r²SCAN run on B3LaO10Sr4 in Cm finished: volume per atom = 14.6 Å³ per atom
r2SCAN+rVV10 run on CsK2Sb in Fm-3m finished: volume per atom = 39.0 Å³ per atom
r²SCAN run on B2Ba3O6 in R-3c finished: volume per atom = 16.1 Å³ per atom
r²SCAN run on BClN2Sr2 in Pnma finished: volume per atom = 19.9 Å³ per atom [lab value: volume 19.87 Å³/atom (diffraction)]
r²SCAN run on LaO6Pu2 in P-3m1 finished: volume per atom = 13.6 Å³ per atom
r2SCAN+rVV10 run on Ag3Se4Ta in P-43m finished: volume per atom = 29.1 Å³ per atom
r²SCAN run on Li2Mn3O7 in P-1 finished: volume per atom = 9.8 Å³ per atom
r²SCAN run on CdRhSr in Pnma finished: volume per atom = 23.5 Å³ per atom
r²SCAN run on Ca4I5P in C2/m finished: volume per atom = 36.2 Å³ per atom
r²SCAN run on Cu3Sn in P63/mmc finished: volume per atom = 14.0 Å³ per atom [lab value: Cu3Sn (Cmcm): volume 14.29 Å³/atom (293 K, diffraction)]
r2SCAN+rVV10 run on AgPSr in P63/mmc finished: volume per atom = 22.9 Å³ per atom [lab value: volume 23.09 Å³/atom (diffraction)]
r2SCAN+rVV10 run on stannite BeCu2S4Sn finished: volume per atom = 18.1 Å³ per atom
HSE06 run on BiO3Sc in R3c finished: volume per atom = 13.9 Å³ per atom [lab value: BiO3Sc (C2): volume 13.73 Å³/atom (diffraction)]
r²SCAN run on bcc Fe in Im-3m finished: volume per atom = 11.8 Å³ per atom [lab value: volume 11.70 Å³/atom (8 K, diffraction)]
r²SCAN run on NiRh in P4/mmm finished: volume per atom = 12.5 Å³ per atom
r2SCAN+rVV10 run on Cl6InNa3 in P-31c finished: volume per atom = 24.9 Å³ per atom
r²SCAN run on GaAsO4 in C2221 finished: volume per atom = 14.8 Å³ per atom [lab value: GaAsO4 (P3121): volume 13.63 Å³/atom (293 K, diffraction)]
r2SCAN+rVV10 run on As4HgMgSn2 in I-4 finished: volume per atom = 27.7 Å³ per atom
HSE06 run on Ag3PS4 in I-42m finished: volume per atom = 22.1 Å³ per atom [lab value: Ag3PS4 (Pmn21): volume 21.32 Å³/atom (diffraction)]
r²SCAN run on CaGaN in P4/nmm finished: volume per atom = 15.9 Å³ per atom [lab value: volume 16.05 Å³/atom (diffraction)]
r²SCAN run on MoV3W in C2/m finished: volume per atom = 14.2 Å³ per atom
PBEsol run on S3Zr2 in C2/m finished: volume per atom = 19.6 Å³ per atom
r²SCAN run on CTiZr in Pmmn finished: volume per atom = 15.3 Å³ per atom
r2SCAN+U+rVV10 run on Ruddlesden–Popper O7Sr3Ti2 in I4/mmm finished: volume per atom = 12.8 Å³ per atom [lab value: volume 12.92 Å³/atom (diffraction)]
r²SCAN run on AlHoPd in P-62m finished: volume per atom = 19.5 Å³ per atom
r²SCAN run on Ge4SeS3 in P-1 finished: volume per atom = 22.8 Å³ per atom
r²SCAN run on Co4MgSc5 in P4/mmm finished: volume per atom = 17.2 Å³ per atom
r²SCAN run on Ga16Os7Zr6 in I4mm finished: volume per atom = 16.3 Å³ per atom
r²SCAN run on MgMn6Sn6 in P6/mmm finished: volume per atom = 19.1 Å³ per atom
r²SCAN run on GaMn6N2Zn in Fm-3m finished: volume per atom = 12.2 Å³ per atom
HSE06 run on CaLa2Te4 in I-42d finished: volume per atom = 32.1 Å³ per atom
r²SCAN run on monoclinic BaBiO3 in C2/m finished: volume per atom = 16.6 Å³ per atom [lab value: volume 16.35 Å³/atom (diffraction)]